When NiC2N2S2 (C2/m, No. 12) is calculated with mBJ, the largest atomic spin magnetic moment is 1.641 μ_B. As measured, it has an ordered moment of 1.75 μB (for Ni, at 1.5 K, by neutron diffraction, on a powder).
When Li2CuO2 (C2/m, No. 12) is calculated with PBEsol+U, the largest atomic spin magnetic moment is 0.626 μ_B. In the lab, Li2CuO2 (Immm) shows an ordered moment of 0.92 μB (for Cu, very low temperature).
We ran HSE06 hybrid DFT on the V2Se3 (1 1 0) surface (P-1, No. 2) (8.0 Å thin film) (remark: not the ground state; doubtful) and found that its largest atomic spin magnetic moment is 2.399 μ_B.
When the SrVO3 (0 1 0) surface (P2_1/m, No. 11) (4.0 Å thin film) is calculated with r2SCAN+D3(BJ)-ATM, the largest atomic spin magnetic moment is 0.766 μ_B.
When Cu4Co2SiGeO10 (Cm) is calculated with AM05+U, the largest atomic spin magnetic moment is 2.709 μ_B.
We ran DFT (PBEsol) on a neutral Mo-on-Ni antisite in NiMoF6 (R-3) (32-atom cell) (remark: doubtful: the result may have an error that comes from the set-up or the analysis) and found that its largest atomic spin magnetic moment is 1.756 μ_B.
We ran DFT (PBEsol) on Mg14CoGe13O42 (R3, No. 146) and found that its largest atomic spin magnetic moment is 0.739 μ_B.
When NaRuF6 (R-3, No. 148) is calculated with DFT (PBEsol), the largest atomic spin magnetic moment is 1.526 μ_B.